Computed values

formula & symmetry & case & functional & remark & result & measured \\
\hline
Si$_7$C & Cm & substitutional B on the C site (B$_\text{C}$) (site 2 of 2), 1 in 4 & DFT-r2SCAN & - & a 13.75 angstrom; cell length b 3.611 angstrom; unit cell dimension c 12.66 angstrom; average distance from the dopant site to its 4 nearest neighbors 2.090 angstrom; relative change in mean atomic volume 0.687 % & - \\
ZrCoGa2 & Cmcm & neutral Ga-on-Co antisite, 32-atom cell & HISS & - & average DOS within approximately ±0.4 eV of the Fermi level 0.223 states/eV per atom & - \\
Ti2Pt2Pd & P4/mbm & neutral H interstitial, 30-atom cell & HSE03 & - & average DOS within approximately ±0.4 eV of the Fermi level 0.458 states/eV per atom & - \\
Al$_4$TaTi(010) surface & Cmcm & 12.2 Å film & DFT-HSE06 & - & calculated band gap 0.00 eV & - \\
GaPdF$_6$ & P-1 & neutral Ga vacancy (V$_\text{Ga}$), 32-atom cell, from the pure elements & SOGGA & doubtful: it includes the strain energy of another functional's geometry & E$_{form}$ 7.16 eV & - \\
beta-nickel pyrophosphate & - & neutral O vacancy (V$_\text{O}$) (site 1 of 3), 33-atom cell, from the pure elements & DFT-r2SCAN & not the ground state & E$_{form}$ 3.67 eV & - \\
Heusler AlPd$_2$Ti & Fm-3m & - & r²SCAN+SOC & doubtful: it includes the strain energy of another functional's geometry & formation enthalpy -0.78 eV per atom & - \\
Sn$_3$WS$_4$Se$_4$ & Cm & neutral Se vacancy (V$_\text{Se}$) (site 3 of 3), 24-atom cell, from the pure elements & r²SCAN-L & doubtful: it includes the strain energy of another functional's geometry & E$_{form}$ 1.33 eV & - \\
Ga$_2$Au$_2$ScY(11-20) surface & P-3m1 & 6.6 Å film & DFT-PBEsol & - & electron work function 4.34 eV & - \\
FrRuF6 & R-3m & - & HISS & doubtful & hole eff. mass (directional harmonic avg.) 4.077 mₑ & - \\
VTi$_2$Hf$_2$Se$_{10}$ & - & nanosheet & DFT-r2SCAN & - & average DOS within approximately ±0.4 eV of the Fermi level 0.257 states/eV per atom; near-E$_F$ spin polarization 55.96 %; largest local magnetic moment (spin contribution) 1.392 μ_B & - \\
Ruddlesden–Popper Ti$_2$Sr$_3$O$_7$ & - & substitutional Hf on the Sr site (Hf$_\text{Sr}$) (9-fold site), 8.33% Hf & DFT-r2SCAN & - & a 3.900 angstrom; unit cell dimension c 20.29 angstrom; average distance from the dopant site to its 9 nearest neighbors 2.507 angstrom; relative change in mean atomic volume -0.379 % & - \\
wakefieldite (yttrium orthovanadate) & - & substitutional Pt on the vanadium site (Pt$_\text{V}$), 25% Pt & DFT-HSE06 & - & calculated widest DOS gap near the Fermi level E$_F$ 1.860 eV; calculated electronic gap between occupied and empty levels 1.860 eV; net spin magnetisation per cell 1 μ_B; largest local magnetic moment (spin contribution) 0.453 μ_B & undoped YVO4 (I41/amd): optical gap = 4.0 eV (absorption edge, approximate) \\
VNb$_4$C$_2$N$_3$ & P3m1 & substitutional Fe on the vanadium site (Fe$_\text{V}$), 1 in 4 & DFT-PBEsol & - & average DOS within approximately ±0.4 eV of the Fermi level 0.395 states/eV per atom & - \\
HfY$_2$N$_3$ & P-3m1 & - & HISS & - & average DOS within approximately ±0.4 eV of the Fermi level 0.151 states/eV per atom & - \\
NiBa$_3$O$_4$ & R-3c & substitutional Ge on the Ni site (Ge$_\text{Ni}$), 1 in 4 & HSE12s & - & calculated widest DOS gap near the Fermi level E$_F$ 2.936 eV; calculated electronic gap between occupied and empty levels 2.936 eV; net spin magnetisation per cell 6 μ_B; largest local magnetic moment (spin contribution) 1.657 μ_B & - \\
Ac$_2$PH$_2$Br & P-3m1 & neutral P vacancy (V$_\text{P}$), 24-atom cell, from the pure elements & SevenNet-0 (machine-learned potential) & - & E$_{form}$ 2.81 eV & - \\
Ga$_3$Fe$_2$(0001) surface & P-3m1 & 14.6 Å film & HSEsol & - & electron work function 4.76 eV & - \\
SnWS$_2$Se$_2$ & Cm & nanosheet, 3 layers & DFT (LDA) & - & average DOS within approximately ±0.2 eV of the Fermi level 0.321 states/eV per atom & - \\
In2SeS & P-3m1 & neutral In-on-S antisite, 32-atom cell, from the pure elements & PET-OMat-S+D3(BJ) (machine-learned potential) & - & E$_{form}$ 2.99 eV & - \\
MgTi2Ir2Co2Al & P-4m2 & Zn substituting for Al, 1 in 4 & DFT-r2SCAN & - & average DOS within approximately ±0.4 eV of the Fermi level 0.330 states/eV per atom; near-E$_F$ spin polarization 51.38 %; net spin magnetisation per cell 3.127 μ_B; largest local magnetic moment (spin contribution) 1.065 μ_B & - \\
ReTl$_2$Br$_6$ & C2/m & nanosheet, 1 layer & SCAN & not the ground state & hole eff. mass (directional harmonic avg.) 1.630 mₑ; largest local magnetic moment (spin contribution) 2.401 μ_B & - \\
Y$_2$PTe & R3m & substitutional La on the Y site (La$_\text{Y}$) (3-fold site), 1 in 14 & r²SCAN+SOC & - & average DOS within approximately ±0.4 eV of the Fermi level 0.426 states/eV per atom & - \\
dicobalt boride (Co$_2$B) & I4/mcm & - & DFT-r2SCAN & - & average DOS within approximately ±0.4 eV of the Fermi level 0.646 states/eV per atom; near-E$_F$ spin polarization -60.12 %; largest local magnetic moment (spin contribution) 1.451 μ_B & ordered moment = 0.8 μB (tetragonal CuAl2-type, for Co) \\
Li$_2$MgSiSeS$_3$ & Cm & - & DFT-PBEsol & doubtful & m$_e$* 0.40 mₑ & - \\
Pb5CdS3Se3 & Pmm2 & I substituting for S (site 1 of 3), 1 in 6 & DFT-r2SCAN & - & a 4.259 angstrom; cell length b 6.139 angstrom; unit cell dimension c 13.00 angstrom; average distance from the dopant site to its 6 nearest neighbors 3.318 angstrom; relative change in mean atomic volume 5.090 % & - \\
WMoCrC3 & P3m1 & (11-20) surface, 4.3 Å film & DFT-PBEsol & - & surface formation energy 3.83 J/m^2 & - \\
SnZrS$_2$Se$_2$ & Cc & - & DFT-r2SCAN & - & a 10.59 angstrom; cell length b 10.93 angstrom; unit cell dimension c 7.488 angstrom & - \\
Sn$_2$Hf$_3$Se$_5$Te$_5$ & P1 & neutral Se vacancy (V$_\text{Se}$) (site 5 of 5), 30-atom cell & r²SCAN+D3(BJ) & - & average DOS within approximately ±0.4 eV of the Fermi level 0.300 states/eV per atom & - \\
Sn$_5$Pd$_2$La$_4$(110) surface & C2/m & 8.6 Å film & DFT-PBEsol & - & average DOS within approximately ±0.2 eV of the Fermi level 0.682 states/eV per atom & - \\
GeTiSe3 & R-3 & sheet, 2 layers & DFT-r2SCAN & - & largest local magnetic moment (spin contribution) 0.000 μ_B & - \\
Al$_3$NiFe$_4$ & Cmmm & - & HISS & doubtful: it includes the strain energy of another functional's geometry & Fe$_5$Al$_3$–Ni$_5$Al$_3$ mixing energy (Cmmm endmembers as reference) 120.1 meV/atom & - \\